DFT results

With r²SCAN, we obtain for the (110) facet of LiYPdGe₂ [I4̄m2] a work function of 3.53 eV.
Calculations on YSe₂ [C2/m] with r²SCAN yield a volume of 28.2 Å³/atom.
Calculations on B31 NiSi with r²SCAN yield a density of 6.05 g/cm³, an energy above competing phases of -31 meV/atom and a states at Fermi level of 0.25 per eV per atom. In experiments on NiSi (Pnma), the density is 5.86 g/cm³ (B31 (MnP type)).
Calculations on La₃Pd₂Sn₃ [Cmcm] with r²SCAN yield a magnetic moment of 0.00 μB/atom.
With r²SCAN, we obtain for FeSiB [C2/m] a density of 5.25 g/cm³, an energy above competing phases of 58 meV/atom, a cohesive energy of 5.35 eV/atom and a states at Fermi level of 0.09 per eV per atom.
Calculations on Nb2PdS6 [C2/m] with r2SCAN+rVV10 yield a volume of 19.5 Å³/atom.
Calculations on PtSO₄ [C2/c] (temperature: 300, mass of: Pt, mass: 106.4) with Boltzmann equation in the hybrid HSE06, with Pt's mass set to 106.4 yield a share of the lattice thermal conductivity that is tunnelling between modes at 300 K by the Boltzmann equation in HSE06, with one element's mass changed of 1.88 %, a share of the heat-carrying phonons' scattering that is by four-phonon collisions at 300 K by the Boltzmann equation in HSE06, with one element's mass changed of 22.8 %, a free path beyond which half of the heat is carried at 300 K by the Boltzmann equation in HSE06, with one element's mass changed of 64.6 nm, a lattice thermal conductivity along a at 300 K by the Boltzmann equation in HSE06, with one element's mass changed of 14.45 W/(m K), a lattice thermal conductivity along b at 300 K by the Boltzmann equation in HSE06, with one element's mass changed of 9.67 W/(m K) and a lattice thermal conductivity along c at 300 K by the Boltzmann equation in HSE06, with one element's mass changed of 11.94 W/(m K).
Calculations on Ca₂ScTaO₆ [P2₁/c] with r²SCAN yield a density of 5.48 g/cm³, an energy above competing phases of -31 meV/atom and a cohesive energy of 6.82 eV/atom.
Calculations on B1 TaC with the Boltzmann equation for a metal (on r2SCAN's electron-phonon coupling, with PBEsol's spin-orbit correction) yield a mean free path of electrons at 300 K in r2SCAN, with any correction for spin-orbit coupling of 3.6 nm, a phonon-limited resistivity at 300 K of 19.83 μΩ cm, a resistivity at 300 K of a square wire 8 nm wide in r2SCAN, with any correction for spin-orbit coupling of 24.4 μΩ cm, a Drude lifetime of the electrons at 300 K in r2SCAN, with any correction for spin-orbit coupling of 3.5 fs, a ratio of the highest to the lowest resistivity by direction in r2SCAN, with any correction for spin-orbit coupling of 1.00 and a phonon-limited resistivity at 300 K along the best direction in r2SCAN, with any correction for spin-orbit coupling of 19.83 μΩ cm. Measurements on it find a resistivity of 30 μΩ cm (NaCl type).
Calculations on the (100) facet of NiRhB [Pnma] (spin-restricted) with r²SCAN yield a surface energy of 2.38 J/m2.
With r2SCAN, from the Fermi surface, we obtain for ScFeGe [P-62m] a mean plasma frequency of 0.603 eV.
With evGW0, we obtain for rosiaite-type PbSb₂O₆ a theoretical band gap of 4.20 eV. When it is measured, the band gap is 3.54 eV (powder, UV-vis diffuse reflectance).
With r²SCAN, we obtain for SrCa₃Ni [P1̄] (remark: the magnetic order is undecided) a magnetic moment of 0.03 μB/atom.
With r2SCAN+rVV10, we obtain for Ag2HgSnSe2S2 [C2] a density of 6.09 g/cm³, an energy above competing phases of 28 meV/atom and a cohesive energy of 3.02 eV/atom.
With r²SCAN, we obtain for the (110) facet of Na₃LaO₃ [Pm3̄m] a surface energy of 0.74 J/m2.
With HSE06, we obtain for Mg₂SiSe₄ [Pnma] a static dielectric constant of 10.1.
With AMSET without the carriers' screening of phonons (r2SCAN's bands fitted to HSE06's, with spin-orbit coupling), we obtain for ordered MgTe₀.₇₅Se₀.₂₅ [P4̄m2] a mobility of holes at 600 K by AMSET of 6 cm²/(V s), a peak power factor with holes at 600 K by AMSET of 6.6 μW/(cm K²), a Seebeck coefficient with 10¹⁹ holes per cm³ at 600 K by AMSET of 435 μV/K, a peak figure of merit with holes at 600 K for an assumed lattice of 0.29, a mobility of holes at 600 K by AMSET along the second-best axis of 7 cm²/(V s) and a rate at which polar phonons scatter holes in the pure crystal at 600 K of 222.3 per ps.
With r2SCAN+rVV10, we obtain for the (101̄0) facet of BaNiO3-type BaTiS₃ a surface energy of 0.46 J/m2.
Calculations on Mo₅Mn [P4/mmm] with r²SCAN yield a density of 9.70 g/cm³, an energy above competing phases of 71 meV/atom, a cohesive energy of 5.16 eV/atom and a states at Fermi level of 0.64 per eV per atom.
Calculations on the (211) facet of PrPd₄Sb₂ [P4₂/mnm] with r²SCAN yield a surface energy of 1.03 J/m2.
With r2SCAN with independent particles and HSE06's gap, at long wavelengths, we obtain for SrPbGeO₄ [P2₁2₁2₁] a long-wave birefringence by independent particles of 0.016 and a long-wave refractive index by independent particles of 1.96.
With r²SCAN, we obtain for the (201̄) facet of Sr₂Rh₂Al [C2/c] a surface energy of 0.91 J/m2.
Calculations on the (112̄0) facet of CaCdSn [P6̄2m] with r²SCAN yield a surface energy of 0.82 J/m2.
Calculations on Rb₂PtCl₂F₄ [I4/mmm] with HSE06 yield a theoretical least direct gap of 3.34 eV.
Calculations on Sr₂Mn₂O₅ [Pbam] with Boltzmann equation in the hybrid HSE06 (remark: without scattering by spins) yield a ratio of the best direction's lattice thermal conductivity to the worst's at 300 K by the Boltzmann equation in HSE06 of 1.55, a lattice thermal conductivity in its worst direction at 300 K by the Boltzmann equation in HSE06 of 4.04 W/(m K) and a mean lattice thermal conductivity in HSE06 at 300 K of 4.88 W/(m K).
With r2SCAN+rVV10, we obtain for Sr5As2P6 [C2/m] (temperature: 300) a lattice thermal conductivity along c at 300 K by the Boltzmann equation in r2SCAN of 3.90 W/(m K).
With r²SCAN, we obtain for Tb₂Cu₂Cd [Cmmm] (remark: 4f moments left out) a magnetic moment of 0.00 μB/atom.
With PBE0, we obtain for LiNbO3-type LiTaO₃ a theoretical least direct gap of 6.21 eV, a theoretical band gap with spin-orbit coupling of 6.07 eV, a density of 7.46 g/cm³ and an energy above competing phases of -38 meV/atom. In experiments on it, the smallest direct gap is 4.9 eV (298 K), the band gap is 4.7 eV and the density is 7.451 g/cm³ (trigonal, 293 K).
Calculations on Ba₂AgInO₄ [P4/mbm] with HSE06 yield a theoretical band gap of 2.56 eV.
Calculations on Ag2HgGeTe2Se2 [C2] (start: r²SCAN, carriers: holes) with G₀W₀@r2SCAN yield an assured density-of-states mass of the holes by G0W0 of 0.44 mₑ, a complexity factor of the holes by G0W0 of 0.8 and an assured complexity factor of the holes by G0W0 of 0.8.
With PBEsol, we obtain for Sr₄PtCu₃ [Pmm2] (wavelength: 633, thickness: 10) a least plasma energy over polarisations of 2.45 eV, a ratio of the second-greatest to the greatest of the three principal plasma energies of 0.78, a reflectance at 633 nm of 57 %, a plasmonic quality −ε1/ε2 at 633 nm of 0.49, a lightness L* of 78 and a redness a* of 1.
Calculations on kesterite Cu2ZnSiS4 [I-4] with r2SCAN+rVV10 yield a magnetic moment of 0.00 μB/atom.